First-principles data

Formula	Symmetry	Case	Functional	Remark	Result	experimental value
orthorhombic dicalcium germanide	-	-	SCAN	-	formation energy from the elements -0.67 eV/atom	-
villiaumite (sodium fluoride)	-	-	HSEsol	-	zone-centre transverse optical phonon frequency 251 cm-1	zone-centre TO phonon 249 cm⁻¹ (NaCl type, infrared absorption)
orthorhombic antimony(III) sulfide	-	-	r2SCAN+rVV10	-	volume per atom 24.7 A^3/atom	volume 24.41 Å³/atom (diffraction)
CsDyZnTe3	Cmcm	on the r2SCAN+rVV10 structure	PBE0	4f levels left out	calculated lowest direct bandgap 2.74 eV	band gap 2.12 eV (approximate value)
zinc(II) selenide (ZnSe)	-	-	r²SCAN	-	volume per atom 22.8 A^3/atom	volume 22.76 Å³/atom (diffraction)
B1 lithium hydride	-	-	HSEsol	without LO-TO splitting	top zone-centre optical mode 628 cm-1	highest zone-centre phonon 592 cm⁻¹ (zone-centre TO phonon)
orthorhombic nickel orthoborate (Ni<sub>3</sub>(BO<sub>3</sub>)<sub>2</sub>)	Pnnm	-	revPBE+D3	D3 may have made this false; of the electrons alone, at long wavelengths	refractive index (RI) 2.48; birefringence Δn 0.153	-
KAg2SbS3	P-1	-	r2SCANh	-	volume per atom 25.1 A^3/atom	volume 24.70 Å³/atom (293 K, diffraction)
tetragonal dilithium tetraborate (Li<sub>2</sub>B<sub>4</sub>O<sub>7</sub>)	I4<sub>1</sub>cd	-	r2SCAN+D3	-	volume per atom 8.7 A^3/atom	volume 8.85 Å³/atom (diffraction)
Heusler GaTiCo<sub>2</sub>	-	-	HSE06+D3	in its own antiferromagnetic order	net magnetic moment μ 0.00 Bohr magnetons per atom	saturation moment per atom 0.188 μB (at 4.2 or 5 K)
spinel iron(II) chromite	-	-	HSEsol	-	unit-cell edge length a 8.293 Å	a = 8.38 Å (spinel)
D022 niobium trialuminide	-	-	HSE06+D3	-	volume per atom 15.0 A^3/atom	-